First-principles data

Cs3Ag3P2 (R-3m) was studied in DFT (r2SCAN), where its volume equals 31.9 Å³/atom.
TlGaSSe (P3m1, trigonal) was studied in RPA@r2SCAN (remark: doubtful: it includes the strain energy of another functional's geometry), where its formation energy equals -0.42 eV/atom.
Within HSE12s, BaRu₂BiP (barium ruthenium bismuth phosphide) (I4mm, tetragonal) is found to have a volume of 22.8 Å³/atom.
SnO (tin monoxide) (Pmn2₁, orthorhombic) (-1.5% equibiaxial strain in (100)) was studied in r2SCAN+D3(BJ), where its lattice constant a equals 3.315 Å, its density equals 5.989 g/cm³, its mean distance to the nearest neighbour equals 2.120 Å, its shortest distance from O to its first shell of neighbours equals 2.120 Å and its longest distance from O to its first shell of neighbours equals 2.133 Å. As measured, unstrained SnO (cubic or tetragonal) has a density of 6.446 g/cm³.
Within rev-vdW-DF2, Pb2O3 (R-3) is found to have a volume of 16.8 Å³/atom. Measurements on Pb2O3 (P21/c) find a volume of 15.28 Å³/atom (diffraction).
the Co-Al compound Co₅Al₆ (Immm, orthorhombic) (+1.6% [100] uniaxial strain, lateral dimensions fixed) was studied in DFT (LDA), where its density of states within about 0.4 eV of the Fermi level equals 0.481 states/eV per atom.
Within MACE-MPA-0 (machine-learned potential), the Ta-Ir-Co compound TaIrCo₄ (F4̄3m, cubic) (-0.75% equibiaxial strain in (001)) is found to have an energy relative to the unstrained cell of 1.808 meV/atom and a mean in-plane stress, positive in tension of -3.135 GPa.
Within rVV10, C₄H₁₂Br₆O₄Ta₂ (P1̄, triclinic) (1.5 GPa) (remark: without LO-TO splitting) is found to have a highest zone-center phonon of 3092 cm-1.
Within DFT (LDA), the Mn-Re-Al compound Mn₂ReAl₅ (Amm2, orthorhombic) is found to have a magnetic moment of 0.58 μB/atom.
Within DFT (r2SCAN), SnBi₃O₇ (tin bismuth oxide) (C222₁, orthorhombic) is found to have a volume of 14.7 Å³/atom.
the Fe-Ga-Al compound Fe₅GaAl₂ (I4/mmm, tetragonal) was studied in DFT-PBEsol, where its lattice constant a equals 5.638 Å, its lattice constant c equals 5.642 Å, its density equals 7.462 g/cm³ and its mean distance to the nearest neighbour equals 2.442 Å.
Within DFT-PBEsol, the Cr-Co compound CrCo₂ (Cm, monoclinic) (4 GPa) is found to have a density of states within about 0.2 eV of the Fermi level of 1.288 states/eV per atom, a spin polarisation near the Fermi level of 3.83 % and a largest spin moment on one atom of 0.418 μB.
CaPt2AlSi (P4/nmm) was studied in DFT-PBEsol, where its formation energy equals -1.02 eV/atom.
Within EAM (force field), the Pd-Pt-Al compound Pd₂Pt₂Al (I4/mmm, tetragonal) (under uniaxial strain of +1% in the [100] direction) is found to have an energy relative to the unstrained cell of 0.769 meV/atom and a uniaxial stress, positive in tension of 1.593 GPa.
Within DFT (r2SCAN), the Sc-Ti-Cd compound Sc₄TiCd₅ (P4/mmm, tetragonal) (-1% equibiaxial strain in (110)) is found to have a density of states within about 0.2 eV of the Fermi level of 0.773 states/eV per atom, a spin polarisation near the Fermi level of 4.22 % and a largest spin moment on one atom of 1.121 μB.
SrInAlS4 (P4/nbm) was studied in PET-OMat-S (machine-learned potential), where its lowest optical phonon at the zone centre (negative if imaginary) equals 55.15 cm⁻¹.
Cd6Ag2Ga (P-3m1) was studied in revTPSS (remark: doubtful: it includes the strain energy of another functional's geometry), where its formation energy equals 0.03 eV/atom.
Within hybrid DFT (HSE06), the Ni-Zn compound Ni₈Zn (I4/mmm, tetragonal) (under uniaxial strain of +1% in the [110] direction) is found to have a calculated band gap of 0.00 eV.
Within RPA@r2SCAN, the La-Ir-Ni compound LaIr₃Ni₂ (P6/mmm, hexagonal) is found to have a formation energy of -0.39 eV/atom.
Within hybrid DFT (HSE06), Cu2SiSe3 (P21/c) (+0.75% biaxial strain in the (001) plane) (remark: doubtful: the k-points may have missed a band edge, or a crossing of bands) is found to have a calculated band gap of 1.98 eV.
the Co-Pd-Pt compound Co₄PdPt₃ (Cm, monoclinic) (strained +0.75% in shear between [100] and [010]) was studied in PET-OMat-S (machine-learned potential), where its shear stress equals 0.521 GPa.
Within M06-SX, Pb3CdSe4 (I4/mmm) (at 2 GPa) is found to have a calculated band gap of 0.54 eV.
Within HSE06+BSE, HfSn₃O₈ (hafnium tin oxide) (P422, tetragonal) is found to have a reflectance at 589 nm of 14.93 % and a refractive index at 589 nm of 2.259.
MnGaB (manganese gallium boride) (Cmmm, orthorhombic) was studied in MACE-MPA-0 (machine-learned potential), where its lowest optical phonon at the zone centre (negative if imaginary) equals 69.06 cm⁻¹.
Within LAK, Rb2KAs (P63/mmc) (remark: doubtful: it includes the strain energy of another functional's geometry) is found to have a formation energy of -0.40 eV/atom.
the Ru-Ir-Co-Cu compound Ru₂Ir₄CoCu (C222, orthorhombic) was studied in DFT-PBEsol, where its lattice constant a equals 5.264 Å, its lattice constant b equals 7.563 Å, its lattice constant c equals 5.272 Å, its density equals 17.30 g/cm³ and its mean distance to the nearest neighbour equals 2.624 Å.
Within DFT (r2SCAN), Ru₂As₂TeSe (P1̄, triclinic) (lattice parameters set to Fe₂As₂TeSe values) is found to have an electron effective mass of 0.82 m_e.
the Fe-Pt-Zn compound Fe₂Pt₅Zn (I4/mmm, tetragonal) was studied in MACE-MPA-0 (machine-learned potential) (remark: without LO-TO splitting), where its highest zone-center phonon equals 242 cm-1.
Within DFT (r2SCAN), A15 V₃Pt (-2% equibiaxial strain in (001)) is found to have a volume of 13.4 Å³/atom. As measured, unstrained V3Pt (Pm-3n) has a volume of 13.95 Å³/atom (diffraction).
the Pt-Pd-Au compound PtPd₂Au (P4/mmm, tetragonal) (+1% equibiaxial strain in (001)) was studied in r2SCAN+SOC (remark: doubtful), where its energy relative to the unstrained cell equals 1.223 meV/atom.
SnC (tin carbide) (R3m, rhombohedral) was studied in DFT (r2SCAN), where its volume equals 16.1 Å³/atom.
KFeO₃ (potassium iron oxide) (Pm3̄m, cubic) was studied in PET-OMat-S (machine-learned potential), where its longitudinal speed of sound in a polycrystal equals 6.568 km/s, its transverse speed of sound in a polycrystal equals 3.897 km/s and its elastic Debye temperature equals 558.6 K.